First-principles data

At the DFT (PBE) level, the (11-20) trigonal Mg3SSeTe surface in P3m1, no. 156 (t_film = 8.6 Å) shows a VBM depth below vacuum of 5.71 eV. At the PET-OMAD-S (machine-learned potential) level, Li_Ge (site 1 of 3) in monoclinic ordered Sn0.25Ge0.75C in Pm, no. 6 (1/12 substitution) shows a substitution energy E_sub of 1.23 eV. According to BLYP, the (001) surface of rock-salt ScP in Fm-3m (15.9 Å film) (remark: doubtful: it includes the strain energy of another functional's geometry) has a surface energy of 0.48 J/m². According to PBE+D3(BJ), neutral Va_Mo in hexagonal ordered Mo0.5W0.5S2 in P-6m2, no. 187 (24-atom supercell, referenced to the pure elements) has an E_form of 6.92 eV. At the DFT-LDA level, Sn substituting for B in a sheet of BN (under +1.6% of biaxial strain in its plane, 1 in 16) (remark: doubtful) shows an electron affinity of 5.07 eV. According to DFT (PBEsol), tetragonal RuNiSi4 in P4/mmm, no. 123 has an a-axis lattice constant of 3.844 Å, a unit-cell edge length c of 5.659 Å, a density ρ of 5.404 g cm⁻³, a ⟨dNN⟩ of 2.358 Å and a minimum interatomic distance of 2.343 Å. According to optB88-vdW, a neutral C vacancy in Si4Ge3C in P-43m (64-atom cell) has a DOS within ~0.4 eV of EF of 0.192 states/eV per atom. At the MACE-MPA-0 (machine-learned potential) level, trigonal CoPtNi in P3m1, no. 156 shows an average volume per atom of 13.0 A^3/atom. According to DFT (PBEsol), the (010) orthorhombic W5Mo surface in Cmmm, no. 65 (t_film = 8.9 Å) has a surface energy of 3.49 J/m². At the r2SCAN meta-GGA level, bct In shows a density ρ of 7.237 g cm⁻³ and a ⟨dNN⟩ of 3.307 Å. Experimentally, it has a density of 7.31 g/cm³ (A6, 298 K). At the vdW-DF2 level, the (101) tetragonal Ba3In2O6 surface in I4/mmm, no. 139 (t_film = 4.1 Å) shows a computed Eg^dir of 1.179 eV. According to DFT (PBEsol), neutral Va_In (site 1 of 2) in trigonal In2GaSb3 in P3m1, no. 156 (24-atom supercell, referenced to the pure elements) has an E_form of 2.11 eV. At the DFT (PBEsol) level, orthorhombic MgZn4S3O2 in Imm2, no. 44 shows a vL (polycrystal) of 5.677 km/s, a transverse sound velocity vt of the polycrystalline aggregate of 2.819 km/s and an elastic Debye temperature θD of 372.8 K. At the MACE-MPA-0+D3(BJ) (machine-learned potential) level, Al2TeSe in R3m shows an enthalpy of formation of -0.45 eV/atom. At the SevenNet-0 (machine-learned potential) level, the (010) monoclinic Sc2TiSiO7 surface in Cm, no. 8 (t_film = 4.3 Å) shows a surface energy of 1.33 J/m². At the r2SCAN meta-GGA level, neutral As_Al (site 3 of 3) in monoclinic ordered Ga0.4Al0.6P0.8As0.2 in Cm, no. 8 (30-atom supercell, referenced to the pure elements) (remark: doubtful: it includes the strain energy of another functional's geometry) shows an E_form of 3.18 eV. According to r²SCAN+rVV10, the (110) tetragonal RuNi surface in P4/mmm, no. 123 (t_film = 10.9 Å) (remark: doubtful: it includes the strain energy of another functional's geometry) has a surface energy of 3.13 J/m². At the PET-OMat-S (machine-learned potential) level, the (110) zinc-blende NbN surface (t_film = 6.7 Å) shows a surface energy of 0.68 J/m². At the HSE06@PBE level, monoclinic SnPtS3Se in Pm, no. 6 shows a computed energy gap of 1.05 eV. According to HSE06@PBE, the (10-10) wurtzite Si0.5Ge0.5 surface in P6_3mc, no. 186 (6.8 Å thick hydrogen-passivated film) has a VBM depth below vacuum of 4.93 eV. According to DFT (PBE), trigonal MnNbP2 in P-3m1, no. 164 has a net spin moment of 0.50 μB per atom. According to DFT (PBE), Cd substituting for Bi (site 2 of 2) in a sheet of ScBi2SbTe6 (1 in 4) (remark: doubtful: it includes the strain energy of another functional's geometry) has a substitution energy E_sub of 0.49 eV. At the HSEsol level, CsGeI3 in R3m shows a computed energy gap of 1.40 eV. As measured, it has a band gap of 1.6 eV. At the DFT (PBEsol) level, the (001) tetragonal Cu2S surface (t_film = 7.8 Å) shows a VBM depth below vacuum of 4.70 eV.